At the DFT (PBE) level, CdSiNSb (#156) (+0.75% uniaxial strain along [1-100]) shows an energy relative to the unstrained cell of 0.317 meV/atom and a uniaxial stress, positive in tension of 0.703 GPa. At the DFT (PBEsol) level, Mo3MnP4 (#187) (at 7.5 GPa) shows a change in volume of -3.094 %. According to DFT (PBEsol), ordered YSc0.5In0.5N2 (#8) has a theoretical band gap of 0.93 eV. At the vdW-DF level, In2AsN (#115) (-2% biaxial strain in the (001) plane) shows a volume of 23.3 Å³ per atom. According to PBE+D3(BJ), In2AlGaSSe3 (P3m1) (-1.6% uniaxial strain along [1-100]) has a lattice constant a of 3.792 Å, a lattice constant c of 16.41 Å, a density of 4.788 g/cm³, a mean distance to the nearest neighbour of 2.523 Å, a shortest distance from Se to its first shell of neighbours of 2.465 Å and a longest distance from Se to its first shell of neighbours of 2.619 Å. According to AM05, Mo2W (#139) has a density of states within about 0.2 eV of the Fermi level of 0.572 states/eV per atom. At the PET-OMat-S (machine-learned potential) level, ordered LiAlSi0.5Ge1.5O6 (#1) (-1.6% uniaxial strain along [100]) shows a volume of 10.7 Å³ per atom. When Al0.5In0.5N (alloy, wurtzite, P63mc) is measured, the optical gap is 2.56 eV (film, sputtered on sapphire, degenerate n-type 10^20-10^21 cm-3, Burstein-Moss shifted). At the revPBE level, ordered Al0.5In0.5N (#115) shows a theoretical smallest direct gap of 1.136 eV. According to r2SCAN meta-GGA, Zr2LaKO6 (#121) (-2.4% biaxial strain in the (001) plane) has a theoretical smallest direct gap of 4.440 eV. According to rSCAN, ordered Hf0.6Ti0.4N (#166) (remark: doubtful: it includes the strain energy of another functional's geometry) has a formation energy of -1.98 eV per atom. According to PET-OMat-S (machine-learned potential), TiCoNiSi3 (R3m) (-1% biaxial strain in the (0001) plane) has a volume of 13.6 Å³ per atom. At the DFT-LDA level, a 2D slab of GeSe (-1.5% biaxial strain in its plane) shows an ionization energy of 4.25 eV. In experiments on unstrained H2CdO2 (P-3m1), the highest zone-centre phonon is 3607 cm⁻¹ (powder, infrared absorption). According to r²SCAN+D3(BJ)-ATM, H2CdO2 (P-3m1) (-1.5% uniaxial strain along [0001]) (remark: without LO-TO splitting) has a highest zone-center phonon of 3779 cm⁻¹. According to r2SCAN meta-GGA, ordered Ge0.5Si0.5O2 (#46) has a theoretical smallest direct gap of 4.657 eV. At the DFT-LDA level, BiGaPd3S2 (#166) (remark: doubtful: it includes the strain energy of another functional's geometry) shows a formation energy of -0.38 eV per atom. According to DFT (PBEsol), BaZnF4 (Cmc21) (+0.5% uniaxial strain along [100]) has a static dielectric constant of 13.6. At the DFT (PBEsol) level, CrTiN2 (#164) (at 15 GPa) (remark: doubtful) shows a volume of 8.3 Å³ per atom. At the GFN1-xTB (tight binding) level, ReNb2WS8 (#25) (-2% biaxial strain in the (001) plane) (remark: doubtful: it relaxed to a cell whose proportions differ from the given one's by over 8%) shows a volume of 15.6 Å³ per atom. According to r2SCAN meta-GGA, ZrGe2SiO8 (#71) has a theoretical band gap of 3.15 eV. According to PBEsol+U, Bi2YGd (#166) has a magnetic moment of 1.76 μB per atom. According to r2SCAN meta-GGA, Ti2SnPb3O9 (#123) (remark: doubtful) has a hole mass (harmonic mean over directions) of 0.505 m_e. At the GFN1-xTB (tight binding) level, Si5C3Ge2 (#119) shows a density of states within about 0.2 eV of the Fermi level of 0.101 states/eV per atom. According to r²SCAN+rVV10, Al3AuLa (#107) has a density of states within about 0.2 eV of the Fermi level of 0.237 states/eV per atom. According to SevenNet-0 (machine-learned potential), Ni5CuFe2 (#47) has a volume of 11.2 Å³ per atom.